DFT results

Ti2PbBaO6 in P4/mmm, ε_biax = -2.25% in the (001) plane
functional: SevenNet-0 (machine-learned potential)
volume: 12 Å³ per atom

PbZnSi in P63/mmc
functional: MACE-MPA-0 (machine-learned potential)
volume: 22 Å³ per atom

In2ClI in Amm2
functional: LDA
volume: 30 Å³ per atom

Mg4Hf2SnSiN8 in P1
functional: PBE
volume: 13 Å³ per atom

Mg3F2Br4 in I4/mmm, ε_biax = +2.4% in the (001) plane
functional: PET-MAD-S 1.6 (machine-learned potential)
volume: 27 Å³ per atom

HgMnSSe in Cm, +1.5% biaxial strain in the (001) plane
functional: PBEsol
volume: 25 Å³ per atom

Mo2SeTe3 in P3m1
functional: rev-vdW-DF2
volume: 24 Å³ per atom

Sc2Se3 in Pnma, -2% biaxial strain in the (100) plane
functional: r²SCAN
volume: 21 Å³ per atom

TaSbO5 in I4mm, under an applied pressure of 20 GPa
functional: PBE
volume: 16 Å³ per atom

21R-SiC
functional: non-SCC DFTB (tight binding)
volume: 11 Å³ per atom
observed: SiC (P3m1): volume 10.33 Å³/atom (diffraction)

8H-ZnS in P63mc
functional: Stillinger-Weber (force field)
volume: 20 Å³ per atom
observed: volume 19.71 Å³/atom (8-layer polytype, diffraction)

In2AgIrBa in I4mm
functional: PBEsol
volume: 24 Å³ per atom

rock salt CsCl
functional: PBE
volume: 44 Å³ per atom
observed: volume 43.24 Å³/atom (diffraction)

ordered Sn0.125Si0.875 in P-43m, ε_biax = +1% in the (001) plane
functional: MACE-MPA-0 (machine-learned potential)
volume: 22 Å³ per atom

Ga3PAsSb in P3m1, ε_biax = -1.5% in the (0001) plane
functional: PET-OMat-S (machine-learned potential)
volume: 24 Å³ per atom

Cu3IBr2 in P-3m1
functional: MACE-MPA-0 (machine-learned potential)
volume: 21 Å³ per atom

AsMn2SbO6 in R3m
functional: PBE
volume: 13 Å³ per atom

Pb2BiNbO6 in Amm2
functional: CHGNet 0.3.0 (machine-learned potential)
volume: 18 Å³ per atom

tausonite (TiSrO3)
functional: PW91
volume: 12 Å³ per atom
observed: volume 11.91 Å³/atom (diffraction)

GeSn2N4 in I-42d, under an applied pressure of 16 GPa
functional: PBE
volume: 12 Å³ per atom

Sn2CdGeO4 in Cm, under an applied pressure of 3 GPa
functional: rev-vdW-DF2
volume: 15 Å³ per atom

CSi3 in P3m1
functional: GFN1-xTB (tight binding)
volume: 16 Å³ per atom

B2NAs in Amm2
functional: GFN1-xTB (tight binding)
remark: doubtful: it relaxed to a cell whose proportions differ from the given one's by over 8%
volume: 12 Å³ per atom

PbGeO3 in Cmcm
functional: MACE-MPA-0+D3(BJ) (machine-learned potential)
volume: 13 Å³ per atom
observed: PbGeO3 (R-3): volume 17.08 Å³/atom (293 K, diffraction)

Sc2CdTe4 in I-4, [001] axis strained uniaxially by -1.5%
functional: PET-OMat-S (machine-learned potential)
volume: 38 Å³ per atom

TiO2 in P6222
functional: GFN1-xTB (tight binding)
volume: 17 Å³ per atom
observed: TiO2 (P42/mnm): volume 10.39 Å³/atom (300 K, diffraction)

Ga2NSb in P3m1
functional: PBE
volume: 20 Å³ per atom

HfSSe in R3m, [1-100] axis strained uniaxially by +2.4%
functional: r²SCAN+D3(BJ)
volume: 24 Å³ per atom

In4Sb3Bi in Pmm2
functional: PBEsol
volume: 35 Å³ per atom

MoV2O6 in P21/c
functional: PBE+U
volume: 11 Å³ per atom

ordered CdS0.5Se0.25Te0.25 in Cm, ε_biax = -3% in the (001) plane
functional: r²SCAN
volume: 28 Å³ per atom

GaScP2O8 in P-4
functional: PET-OMAD-S (machine-learned potential)
volume: 17 Å³ per atom